Computed values

We ran PBEsol on GaSb (space group Immm) and found that its atomic volume is 23 Å³/atom.
We ran PET-MAD-S 1.6 (machine-learned potential) on CSi3 (space group R3m) and found that its atomic volume is 15 Å³/atom.
When Al4FeGa2 (space group Cmcm) is calculated with PBE, the atomic volume is 15 Å³/atom.
Experimentally, O6Ta2Zn (Pbcn) at ambient pressure has a volume of 11.32 Å³/atom (diffraction). When O6Ta2Zn (space group C2/m) (under an applied pressure of 20 GPa) is calculated with MS2, the atomic volume is 11 Å³/atom.
We ran PBE on ordered Sc0.5Al0.5N (space group P3m1) and found that its atomic volume is 13 Å³/atom.
We ran PBE on GePtSiTi (space group Pmc2_1) (biaxial ε∥ = +3%, (001) plane) and found that its atomic volume is 17 Å³/atom.
When AuLaO2 (space group R-3m) is calculated with PET-OMAD-S (machine-learned potential), the atomic volume is 19 Å³/atom.
We ran PBEsol on GePbCSn (space group P3m1) and found that its atomic volume is 22 Å³/atom.